[optPBE-vdW] TlI3(0 0 1) surface [Pnma], slab thickness = 19.1 Å: ionisation energy = 6.33 eV
[r2SCAN+D4] LaI3 [Cmcm], sheet, 2 layers: cleaving energy = 0.18 J m-2
[r2SCAN] Ti2Mo3Si4 [P21/c], In substituting for Si (next to 4 Mo, 1 Si and 4 Ti), 1 in 16: length of lattice vector a = 6.631 Å, cell parameter along the b axis = 6.657 Å, cell parameter along the c axis = 6.458 Å, average nearest-neighbor distance at the 9-coordinate dopant site = 2.770 Å, ΔV_atom/V_atom = 1.867 %
[HSE06] IrRh2Pt [R-3m], (11-20) surface, 12.2 Å film: computed band-gap energy = 0.00 eV
[r2SCAN] Ag2ZnIn [I4/mmm], (100) surface, 6.2 Å film (remark: doubtful): near-Fermi-level density of states (DOS, window half-width ≈ 0.2 eV) = 0.467 states/eV per atom
[HISS] AuZn4Ga(1 1 0) surface [P4/mmm], slab thickness = 4.8 Å (remark: doubtful): near-Fermi-level density of states (DOS, window half-width ≈ 0.2 eV) = 0.332 states/eV per atom
[r2SCAN] Ni3Sn-type La3Al(0001) surface, slab thickness = 8.1 Å: near-Fermi-level density of states (DOS, window half-width ≈ 0.2 eV) = 1.145 states/eV per atom
[HSE06] Mg2PdGa3(10-10) surface [P6_3/mmc], slab thickness = 4.5 Å (remark: doubtful): workfunction = 3.88 eV
[PBEsol] SnTiO3, neutral Ti vacancy in a sheet, 30-atom cell: vertical distance between the top and bottom atoms = 4.275 Å, average outward displacement of the defect's nearest neighbors = 0.182 Å, maximum host-atom displacement Δr_max = 1.341 Å
[rVV10] TaMoS3Se [P1], W substituting for Mo (next to 3 S and 3 Se), site fraction 1/4: energy of substitution = 0.30 eV
[HSE06] SrGaAlSe4(1 0 0) surface [P4/nbm], slab thickness = 3.8 Å: computed band-gap energy = 3.35 eV
[PBEsol+DMFT] Mn3ZnF8 [C222], neutral F vacancy (site 1 of 3), 36-atom cell (remark: not the ground state): max. long-lived d moment (PM state) = 4.926 μ_B, maximum short-time (τ = 0) d-shell moment = 4.934 μ_B
[PET-OMAD-S (machine-learned potential)] HfPdAgIn [F-43m]: arithmetic mean of the Voigt and Reuss shear moduli = 33.56 GPa, Young's modulus (Voigt–Reuss–Hill average) = 92.84 GPa, elastic tensor component C11 = 147.4 GPa, elastic tensor component C12 = 125.3 GPa, elastic tensor component C44 = 67.57 GPa, VRH Poisson's ratio = 0.383
[r2SCAN] ThSi2-type YSi2 [I4_1/amd], Rh substituting for Si, site fraction 1/20: energy of substitution = -3.12 eV
[r2SCAN] Zr3AlN [Cmcm]: density = 5.973 g/cm^3, mean distance to the closest neighbouring atom = 2.395 Å, length of lattice vector a = 3.372 Å, cell parameter along the b axis = 11.54 Å, cell parameter along the c axis = 8.987 Å, average distance d_avg from Zr to the 2 nearest atoms = 2.278 Å; vs lab value: a = 3.369, b = 11.498, c = 8.982 Å (single crystal, single-crystal X-ray diffraction, on the paper's own axes)
[r2SCAN] ScNb2B4 [Immm], (010) surface, 8.4 Å film: near-Fermi-level density of states (DOS, window half-width ≈ 0.2 eV) = 0.602 states/eV per atom
[r2SCAN+rVV10] Ba5Ta4O15 [P-3m1], Ge substituting for O (site 3 of 3), site fraction 1/15 (remark: doubtful: the moment doesn't fit the electron count, so bands are partly filled on this k-mesh): net spin magnetic moment per cell = 1.5 μ_B, largest on-site spin moment = 0.445 μ_B
[PBEsol] HfFeNiSi2(1 0 0) surface [I-4m2], slab thickness = 5.5 Å: workfunction = 4.68 eV
[HSE06] BiPO4(1 0 0) surface [Cmcm], slab thickness = 10.5 Å: computed smallest valence-to-conduction band gap at the same k-point = 4.902 eV
[BEEF-vdW] VMoC(11-20) surface [P3m1], slab thickness = 4.4 Å: workfunction = 4.15 eV
[LDA] W2Se3Te [P2/m], sheet, 2 layers: hole effective mass m_h* harmonically averaged over directions = 0.972 m0
[r2SCAN] wurtzite InAs [P63mc], Ge substituting for In, 1 in 18 (remark: doubtful): energy of substitution = 1.29 eV
[WC] CsKHgTe [P4_222] (remark: doubtful: it includes the strain energy of another functional's geometry): formation enthalpy = -0.72 eV atom⁻¹
[WC] Hf5ZrN4O6 [Cm] (remark: doubtful: it includes the strain energy of another functional's geometry): formation enthalpy = -3.00 eV atom⁻¹